Computed values

- Al1 Ga1 N1 P1 (space group R3m): vdW-DF-cx computed energy band gap 0.00 eV
- CsCl-type RuSi (space group Pm-3m), +1.2% shear strain between [001] and [110]: r²SCAN computed energy band gap 0.00 eV [expt.: unstrained RuSi (P213): band gap = 0.31 eV (activated resistivity)]
- monoclinic InSe: GW (G₀W₀@PBEsol) computed energy band gap 0.95 eV [expt.: InSe (phase not stated): band gap = 1.2 eV]
- spinel In₂ZnO₄ (space group Fd-3m): revTPSS computed energy band gap 1.16 eV
- natrite (Na₂CO₃), uniaxial [001] strain of +1%: GGA-PBEsol computed energy band gap 3.91 eV
- Al3As2Bi (space group P3m1), on the lattice of Al3As2Sb: PBEsol0 computed energy band gap 1.18 eV
- Cu4 Se3 Tl1 (space group P4/mmm), uniaxial ε_[001] = -3%, ε⊥ = 0: GGA-PBEsol computed energy band gap 0.00 eV
- Si5 Sn7 (space group P3m1), under an applied pressure of 0.5 GPa: GGA-PBE computed energy band gap 0.00 eV
- Al4P3As (space group R3m): GGA-PBEsol computed energy band gap 1.15 eV
- CsCl-type RbBr (space group Pm-3m), keeping the CsBr lattice: HSE computed energy band gap 4.86 eV [expt.: unstrained RbBr (Fm-3m): band gap = 7.7 eV (single crystal)]
- ordered Ga₀.₅Al₁.₅O₃ (space group R3): PBE+D3(BJ) computed energy band gap 4.54 eV [expt.: Ga0.5Al1.5O3 (alloy, R-3c): band gap = 7.88 eV (film, XPS energy-loss onset)]
- Cl4 Sn1 (space group P2/c), (001) biaxial strain, ε∥ = +2.4%, ε⊥ = 0: PBE+D3(BJ) computed energy band gap 2.35 eV
- Al1 In1 N3 Sc1 (space group P3m1): GW (G₀W₀@LDA) computed energy band gap 2.88 eV
- Hf1 O6 Pb2 Sn1 (space group P4/mmm): HSE computed energy band gap 3.64 eV
- Cd1 Mg1 S3 Zn1 (space group P3m1): HSE06@PBE computed energy band gap 2.65 eV
- Hf1 O9 Pb3 Zr2 (space group Pm), keeping the Pb₃Zr₂TiO₉ lattice: HSE computed energy band gap 3.49 eV